compound, space group, functional, atomic volume [A^3/atom], measured
orthorhombic Ni4BeB4, #71, DFT (r2SCAN), 8.0, -
tetragonal Ga2GeS, #122, DFT (r2SCAN), 22.1, -
trigonal NaGe2H2(OH), #164, r2SCAN+rVV10, 14.6, -
hexagonal Sc2BeBS, #187, DFT (r2SCAN), 14.2, -
BaPt2P4, I4/mmm, DFT (r2SCAN), 19.8, -
monoclinic SrNb2O6, #12, DFT (r2SCAN), 14.7, SrNb2O6 (P21/c): volume 13.18 Å³/atom (diffraction)
trigonal Cs6O2Te, #162, r2SCAN+rVV10, 41.1, -
cubic CaIn2O4, #227, hybrid DFT (HSE06), 14.2, -
Sc2WAlC2, P63/mmc, DFT (r2SCAN), 14.2, -
cubic LuIn3, #221, DFT (r2SCAN), 23.7, volume 23.59 Å³/atom (diffraction)
Mg2SnO4, R3m, DFT (r2SCAN), 11.4, -
tetragonal CsSnBr3, -, r2SCAN+rVV10, 38.0, -
Ge2TeSe, P63mc, r2SCAN+rVV10, 26.0, -
hexagonal ZrNb2MoN4, #187, DFT (LDA), 10.6, -
LaAu4, I4/mmm, r2SCAN+rVV10, 21.3, -
tetragonal K2BeSiO4, #82, DFT (r2SCAN), 12.5, -